Task: estimate the LDA result for hexagonal close-packed Re.
Answer: cell volume per atom 14.3 Å3/atom
Experiment gives Re (P63/mmc) a volume of 14.71 Å³/atom (diffraction).

Q: What does PBEsol give for magnesium zinc oxide (Mg<sub>3</sub>Zn<sub>5</sub>O<sub>8</sub>) (Cm) ((100) in-plane biaxial strain of -2.25%)?
A: The cell volume per atom is 11.6 Å3/atom.